Computed values

With SG4, we obtain for Au1 In4 P2 (space group C2/m) a near-Fermi-level density of states (DOS, window half-width ≈ 0.2 eV) of 0.337 states/eV per atom.
Calculations on eta2-AlCu (space group C2/m) (+1.5% biaxial strain parallel to (001)) with DFT-PBEsol yield a V/N of 13.9 A^3/atom. In the lab, unstrained AlCu (C2/m) shows a volume of 14.03 Å³/atom (diffraction).
With DFT-PBEsol, we obtain for ordered Hf₀.₅Zr₀.₅SiC₂ (space group P3m1) (+4.5% biaxial strain parallel to (0001)) a lowest photon energy hν with α ≥ 10 μm⁻¹ of 1.188 eV, a reflectivity at 589 nm of 31.57 %, a real refractive index (589 nm) of 3.415, a k (589 nm) of 0.687, a real refractive index (193 nm) of 1.880 and a k (193 nm) of 2.459.
Calculations on TiCuSiP (space group P4/nmm) with GAM yield a shear modulus (VRH average) of 127.0 GPa, a VRH Young's modulus of 302.2 GPa, a second-order elastic constant C11 of 299.5 GPa, a second-order elastic constant C12 of 171.0 GPa, a second-order elastic constant C13 of 79.71 GPa and a second-order elastic constant C33 of 237.4 GPa.
With DFT (LDA), we obtain for Ca1 Mg1 Rb2 Sb2 (space group P-4m2) (in the unit cell of Rb₂CaMgBi₂) (remark: doubtful) a m_h* (harmonic average over directions) of 0.825 m₀.
Calculations on ordered Sn₀.₂₅Ge₀.₇₅Se₀.₅Te₀.₅ (space group R3m) (-2.25% [1-100] uniaxial strain) with hybrid DFT (HSE06) yield a calculated band gap of 0.37 eV.
Calculations on HgZn2Te3 (space group Cc) with PET-OMat-S (machine-learned potential) yield a shear modulus (VRH average) of 18.51 GPa, a VRH Young's modulus of 47.92 GPa, a Poisson's ratio (Voigt–Reuss–Hill average) of 0.294, a speed of sound (longitudinal, polycrystalline) of 3.194 km s⁻¹, a polycrystalline shear wave velocity of 1.725 km s⁻¹ and a θ_D from elastic constants of 181.0 K.
With rVV10, we obtain for AgH₄C₂N₃S₂ (space group P2₁/c) a m_h* (harmonic average over directions) of 1.228 m₀.
With DFT (r2SCAN), we obtain for a sheet of ScAlCl6 (+1.5% biaxial strain in its plane) (remark: doubtful) a m_h* (harmonic average over directions) of 1.624 m₀.
Calculations on Cr1 F6 Li2 Na1 (space group R-3) (in the unit cell of NaLi₂MoF₆) with DSH yield a largest atomic spin magnetic moment of 2.928 μB.
Calculations on F6 Mn1 Zr1 (space group R-3) with DFT (r2SCAN) yield a V/N of 15.6 A^3/atom.
Calculations on Ag2 Co2 Cu1 Ru1 (space group C2/m) with DFT (r2SCAN) yield a formation energy per atom of 0.37 eV/atom.
Calculations on Br1 Cs1 F6 (space group R-3m) (-1.5% [0001] uniaxial strain) with hybrid DFT (HSE06) yield an average transverse strain of 0.446 %.
Calculations on Mg6 Se1 Te5 (space group C2/m) with DFT-PBEsol (remark: doubtful) yield an electron effective mass of 0.22 m₀.
Calculations on Ta7Pd6 (space group R-3m) with MACE-MPA-0 (machine-learned potential) (remark: without LO-TO splitting) yield a top zone-centre optical mode of 316 cm⁻¹.
Calculations on C1 Nb1 (space group P-6m2) (-0.8% [0001] uniaxial strain) with DFT (r2SCAN) yield a V/N of 11.5 A^3/atom. Experiment gives unstrained C1 Nb1 (Fm-3m) a volume of 11.16 Å³/atom (diffraction).